First-principles data

formula  space group  system  theory  remark  result  experiment
ordered Bi2Se0.5Te2.5  Cm, #8  -  rVV10  -  formation enthalpy -0.17 eV per atom  -
KAgBr2  P-3m1, #164  -  PBEsol  -  εs 8.2  -
Hf2ZrV2O10  R3m, #160  -  vdW-DF  -  theoretical Eg 0.00 eV  -
BeSO4  I-4, #82  -  GW (G0W0@PBEsol)  -  theoretical Eg 10.33 eV  -
Zr2AlN MAX phase  -  -  r2SCAN  -  theoretical Eg 0.00 eV  -
BAl3Sb4  Pmm2, #25  at 3 gigapascals  PBEsol  -  V/N 23.3 Å3/atom  -
ScAlBi2  R3m, #160  -  PBE  -  formation enthalpy -0.05 eV per atom  -
BaSrGa4Te8  C2  +1.5% uniaxial strain along [001]  PET-OMat-S (machine-learned potential)  -  ΔE vs. the undeformed cell 0.672 meV per atom; σ_uniaxial (tensile > 0) 0.400 GPa  -
Cd2HgSTe2  Imm2, #44  -0.8% strain applied along the [001] axis  LDA  -  V/N 30.3 Å3/atom  -
ordered Sn0.75Ge0.25O2  Cmmm, #65  uniaxial ε_[001] = -3%, ε⊥ = 0  HSE06@PBE  -  theoretical minimum direct band gap 2.784 eV  -
InBPAs  R3m, #160  -  LDA  -  formation enthalpy 0.13 eV per atom  -
In2Al2N3As  Pm, #6  -  PBEsol  -  V/N 15.3 Å3/atom  -
IrCoGe  P63/mmc, #194  at 6 gigapascals  PBEsol  -  V/N 12.3 Å3/atom  -
LaNi4Cu  P-6m2, #187  -  SCAN  -  net magnetic moment μ 0.17 μB per atom  -
RbBr  Pm-3m, #221  under biaxial strain of +1% in the (001) plane  optB88-vdW  -  V/N 35.5 Å3/atom  unstrained RbBr (Fm-3m): volume 40.65 Å³/atom (diffraction)
ordered Hf0.25Zr0.75O2  P-4m2, #115  +1.8% [110]/[001] shear strain  HSE06@PBE  -  theoretical minimum direct band gap 6.185 eV  -
Ga2NP  R3m, #160  -  PET-OMAD-S (machine-learned potential)  without LO-TO splitting  highest optical phonon frequency at Γ 561 cm-1  -
GeSb  Fm-3m, #225  +3% biaxial strain parallel to (001), zero out-of-plane strain  r2SCAN  doubtful  electronic DOS g(EF) 0.502 states/eV per atom  -
Al2NAs  Pm  -  PBEsol  -  average distance from the Al site to its first coordination shell 2.070 Å  -
Na4HgP2  R-3m  -  rev-vdW-DF2  -  effective mass of electrons 0.21 m_0  -
Al3PAs2  Imm2, #44  -0.5% strain applied along the [010] axis  HSE06@PBE  -  theoretical Eg 2.09 eV  -
SbTaBi2I2  P-6m2, #187  -  PBE+D3(BJ)  -  near-Fermi-level density of states (DOS, window half-width ≈ 0.2 eV) 0.692 states/eV per atom  -
PbSi3C4  P3m1, #156  -  PBEsol  -  theoretical Eg 0.19 eV  -
Mn2CuCoGe2  P-6m2, #187  +0.8% strain applied along the [1-100] axis  PBE  -  near-Fermi-level density of states (DOS, window half-width ≈ 0.2 eV) 0.719 states/eV per atom; near-EF spin polarization -15.57 %; maximum local spin moment 2.888 μB; ΔE vs. the undeformed cell 0.337 meV per atom; σ_uniaxial (tensile > 0) 1.235 GPa  -